First-principles data

* tetragonal AgCuHgGeSe$_{4}$ [I$\bar{4}$], biaxially strained by +0.5% in the (100) plane: DFT (PBEsol) V/N 24.3 A^3/atom
* hexagonal MgCo$_{5}$ [P$\bar{6}$2m]: PET-OMat-S (machine-learned potential) incompressibility 113 GPa
* triclinic GaAgGeSeS₃ [P1]: DFT (r2SCAN) total (electronic + ionic) dielectric constant 8.9
* VCr2 [C2/m]: DFT (PBEsol) softest optical mode frequency at q = 0 (negative if unstable) 234.4 cm-1
* Ca2ZnRu2 [C2/m]: HISS V/N 20.8 A^3/atom
* cubic KTl$_{2}$AlF$_{6}$ [Fm$\bar{3}$m]: DFT (PBEsol) (remark: doubtful: the cell is unstable against strain in DFT) C$_{11}$ 93.67 GPa, C$_{12}$ 24.48 GPa, C$_{44}$ -6.09 GPa
* NaLi3Sn2O6 [P1]: DFT (LDA) (remark: doubtful: the cell and its end members may not have kept one structure) excess enthalpy over a mechanical mixture of C2/c Na$_{2}$SnO$_{3}$ and C2/c Li$_{2}$SnO$_{3}$ 16.83 meV/atom
* rhombohedral InNiF$_{6}$ [R$\bar{3}$]: N12 (remark: doubtful: it includes the strain energy of another functional's geometry) enthalpy of formation -2.05 eV per atom
* tetragonal ordered Cs$_{0.25}$K$_{0.25}$Rb$_{0.5}$LiTe [I4mm]: AM05 (remark: doubtful: it includes the strain energy of another functional's geometry) enthalpy of formation -1.04 eV per atom
* trigonal Rh$_{2}$In$_{2}$Sn [P$\bar{3}$m1], biaxially strained by -1.5% in the (0001) plane: HSEsol V/N 18.1 A^3/atom
* rhombohedral NaGdSe$_{2}$ [R$\bar{3}$m]: PBEsol0 (remark: without LO-TO splitting) highest-frequency Γ mode without LO–TO splitting 191 cm-1
* monoclinic MgCu$_{2}$SiS$_{2}$Te$_{2}$ [C2]: r2SCAN+D3(BJ) one-third of the trace of the high-frequency dielectric tensor 7.689, static refractive index n(0) averaged over directions 2.773
* ZrP2O6F2 [P-3m1], +2% biaxial strain in the (0001) plane: B3LYP theoretical direct gap E$_{g}$,dir 6.044 eV
* cubic Rb$_{2}$ZrI$_{6}$ [Fm$\bar{3}$m]: DFT (r2SCAN) theoretical direct gap E$_{g}$,dir 2.050 eV
* orthorhombic RbCa$_{2}$Cl$_{5}$ [Immm], under an applied pressure of 1.5 GPa: hybrid DFT (HSE06) theoretical direct gap E$_{g}$,dir 6.341 eV
* monoclinic MgGeO$_{3}$ [P2$_{1}$/m]: HSE06+D3 softest optical mode frequency at q = 0 (negative if unstable) 88.99 cm-1
* alpha-cristobalite SiO$_{2}$: hybrid DFT (HSE06) theoretical band gap 7.42 eV [expt.: SiO2 (phase not stated): band gap = 9.0 eV (300 K)]
* tetragonal V$_{3}$S$_{2}$ [I4/mmm]: r2SCAN+rVV10 mass density 4.932 g/cm3, average nearest-neighbor distance 2.402 Å, lattice parameter a 3.082 Å, c lattice constant 15.38 Å, mean first-shell distance ⟨R⟩ for the V site 2.539 Å
* fluorite-type PbF$_{2}$: DFT (PBEsol) V/N 17.1 A^3/atom [expt.: volume = 17.38 Å³/atom (diffraction)]
* LuBrI2 [P21/m], -0.75% biaxial strain in the (010) plane: rVV10 (remark: without LO-TO splitting) highest-frequency Γ mode without LO–TO splitting 156 cm-1
* rhombohedral SrAgNiZn [R3m]: hybrid DFT (HSE06) theoretical band gap 0.00 eV
* monoclinic ordered PtGeTe$_{0.5}$S$_{0.5}$ [P2$_{1}$], under an applied pressure of 20 GPa: DFT (PBEsol) theoretical band gap 0.53 eV
* 1T-HfSe$_{2}$ [P$\bar{3}$m1]: HSE06+D3(BJ) theoretical band gap 1.16 eV [expt.: band gap = 1.13 eV (n-type)]
* stannite-type Cu₂ZnGeS₄: DFT (r2SCAN) V/N 18.5 A^3/atom
* BaTiO3 [P21/m]: DFT (LDA) (remark: doubtful: it includes the strain energy of another functional's geometry) enthalpy of formation -3.37 eV per atom [expt.: BaTiO3 (P4mm): formation enthalpy = -1660 kJ/mol, or -3.441 eV/atom (298 K, Barin's thermochemical tables)]
* monoclinic AuMnO$_{2}$ [C2/m]: DFT (r2SCAN) (remark: not the ground state) softest optical mode frequency at q = 0 (negative if unstable) 101.3 cm-1
* AlB2-type NbB$_{2}$ [P6/mmm]: hybrid DFT (HSE06) theoretical band gap 0.00 eV [expt.: band gap = 0 eV (AlB2 type, a metal, no gap)]
* rhombohedral LaGaO$_{3}$ [R$\bar{3}$c], +3.6% strain applied along the [1$\bar{1}$00] axis: hybrid DFT (HSE06) theoretical band gap 5.21 eV [expt.: unstrained LaGaO3 (Pnma): band gap = 4.4 eV]
* trigonal ZrMn$_{2}$O$_{6}$ [P$\bar{3}$1m]: DFT (r2SCAN) (remark: not the ground state) mass density 5.296 g/cm3, average nearest-neighbor distance 1.910 Å, lattice parameter a 4.853 Å, c lattice constant 4.567 Å, mean distance between the zirconium site and the 6 closest atoms 2.115 Å
* hexagonal ZnMoN$_{2}$ [P6$_{3}$/mmc]: DFT (PBEsol) (remark: without LO-TO splitting) highest-frequency Γ mode without LO–TO splitting 726 cm-1
* cubic Cs$_{2}$RbAsF$_{6}$ [Fm$\bar{3}$m], +1.6% strain applied along the [110] axis: DD-RSH-CAM theoretical direct gap E$_{g}$,dir 8.532 eV
* monoclinic FeRu$_{3}$ [C2/m]: DFT (r2SCAN) (remark: not the ground state) V/N 13.3 A^3/atom